Al3LuO6 in Cm
functional: GGA-PBEsol
calculated E_gap: 3.82 eV

O3SiZn in C2/m
functional: MACE-MPA-0+D3(BJ) (machine-learned potential)
volume: 10.3 Å³/atom
observed: O3SiZn (C2/c): volume 11.05 Å³/atom (diffraction)

In3SSe2 in Cm, two-dimensional crystal, 2 ML
functional: optB88-vdW
average electron effective mass: 0.17 m_0

BiSbTe3 in R3m, two-dimensional crystal, 1L
functional: HSE06@PBE
remark: doubtful
E_vac − E_CBM: 4.07 eV

(0 1 0) FeB-type LaSi surface, film thickness 10.0 Å
functional: GGA-PBE
density of electronic states g(E) within roughly 0.2 eV on either side of the Fermi level: 0.835 states/eV per atom

AuCrO2 in R-3m, point defect Cr_Au^0, supercell of 28 atoms
functional: GGA-PBE
mean outward displacement of first-shell atoms from the defect site: -0.072 Å
largest displacement of a host atom: 0.072 Å

MoTe4Ti in P-6m2
functional: vdW-DF-C09
remark: doubtful: it includes the strain energy of another functional's geometry
ΔH_f: -0.39 eV per atom

Ba2O9SrTi3 in Amm2, point defect N_O (site 3 of 5), dopant: N, 5.56%
functional: HSE06 hybrid DFT
remark: doubtful
calculated widest gap in the density of states around E_F: 2.147 eV

NiPdSi2 in Pmn2_1
functional: r2SCAN meta-GGA
density of electronic states g(E) within roughly 0.4 eV on either side of the Fermi level: 0.285 states/eV per atom

cubic NSc, point defect V_Sc^0, supercell of 32 atoms
functional: r2SCAN meta-GGA
remark: doubtful: the moment doesn't fit the electron count, so bands are partly filled on this k-mesh
net magnetic moment of the simulation cell (spin only): 1.519 μ_B
largest local spin magnetic moment μ_spin: 0.168 μ_B

α-FeNaO2, point defect P_O, 1 in every 14 substituted
functional: GGA-PBE
remark: not the ground state
largest local spin magnetic moment μ_spin: 3.731 μ_B

GaInSSe in R3m, two-dimensional crystal, 1L
functional: PET-MAD-S 1.6+D3(BJ) (machine-learned potential)
cleaving energy: 0.29 J/m²

Sn2CGe in R3m
functional: MACE-MPA-0 (machine-learned potential)
ΔH_f: 0.58 eV per atom

CaCu5-type Cu5Sr in P6/mmm
functional: DFT-LDA
density of electronic states g(E) within roughly 0.4 eV on either side of the Fermi level: 0.414 states/eV per atom

AsIn, (110) thin film, ≈9 Å thick, As → N substitution at the outermost As sites
functional: RPBE+D3(BJ)
E_vac − E_CBM: 4.53 eV

akimotoite (MgO3Si) in R-3, (10-11) facet, film thickness 7.8 Å
functional: GGA-PBE
E_vac − E_CBM: 2.08 eV